PET-MAD-S 1.6 (machine-learned potential) predicts that rutile magnesium fluoride (ε_biax = -1.5% in the (001) plane) has a volume of 10.6 Å^3/atom. Experimentally, unstrained MgF2 (P42/mnm) has a volume of 10.87 Å³/atom (diffraction).